First-principles data

According to DFT-PBE, a (100)-oriented η-Ta2N3 surface (8.2 Å thick layer) has a density of states within about 0.2 eV of the Fermi level of 0.286 states/eV per atom.
At the DFT (LDA) level, a (11-20)-oriented MgZnSe2 surface (No. 156) (8.2 Å thick layer) shows an ionization potential of 6.24 eV.
According to DFT-PBE, Li2Sb2SeS3 (Pm) has a mean distance from S to its nearest neighbour of 2.449 Å and a mean distance from Se to its nearest neighbour of 2.706 Å.
At the DFT-PBE level, a neutral Al monovacancy in BiFe2AlO6 (No. 146) (supercell of 40 atoms) shows a net spin moment of the cell of 2.999 μB and a largest spin moment on one atom of 3.754 μB.
According to DFT-PBEsol, a (10-10)-oriented wurtzite CdS surface (14.3 Å thick layer) has a surface energy of 0.39 J/m2.
At the DFT-PBE level, a Ga-on-Cd substitution in zinc-blende CdTe (1 of 16 replaced) shows a computed widest gap near the Fermi level of 0.422 eV and a computed gap between filled and empty levels of 0.000 eV. Measurements on undoped CdTe (F-43m) find a band gap of 1.44 eV.
At the rev-vdW-DF2 level, a two-dimensional crystal of α-GeS (1-layer slab) shows a hole mass (harmonic mean over directions) of 0.331 m_e.
At the DFT-PBE level, Mg3Cd3TeS5 (No. 157) shows a formation energy of -0.95 eV/atom.